First-principles data

* ordered Ta0.5Nb0.5 (space group Cmme, #67), in the TaW lattice: r2SCAN mean distance to the nearest neighbour 2.778 Å, mean distance from the Nb site to its 14 nearest neighbours 2.981 Å
* 3R-WSe2 (space group R3m), -0.5% biaxial strain in the (0001) plane: rev-vdW-DF2 volume 20 Å³/atom; vs measured: unstrained WSe2 (P63/mmc): volume 20.15 Å³/atom (diffraction)